## Al₂Co₃Na₂O₉ (space group C2/m)
r2SCAN+U results
density: 3.93 g cm⁻³
decomposition energy ΔE_d (compound minus competing phases): 75 meV/atom

## H₅IrMg₂ (space group Cmcm), gap: HSE06, wavelength: 589, thickness: 500
r2SCAN+rVV10 with independent particles and HSE06's gap results
independent-particle electronic dielectric constant: 5.91

## CdGeSr₂ (space group Fm3̄m)
r2SCAN results
rigidity modulus: 26 GPa
Young's modulus: 63 GPa

## Y2Co3 (space group Cmce)
r2SCAN results
site magnetic moment (max.): 1.81 Bohr magnetons
saturation magnetisation μ_0M_s: 0.00 T
magnitude of the spin polarization at the Fermi level: 0.0 %
energy of the lowest non-ferromagnetic order relative to the ferromagnetic state: -18 meV per magnetic atom

## FeLiPd₂ (space group Fm3̄m)
r2SCAN results
magnetization M: 0.97 μ_B/atom

## MnN₃Sr₃ (space group P6₃/m)
r2SCAN results
average volume per atom: 19.0 Å3/atom

## FeKO₂ (space group Ima2)
BEEF-vdW results
formation energy per atom: -1.58 eV per atom
lab value: FeKO2 (Pbca): formation enthalpy -691 kJ/mol (298 K, thermochemical tables)

## CaF₅NaV (space group C2/m)
r2SCAN+U results
average volume per atom: 14.1 Å3/atom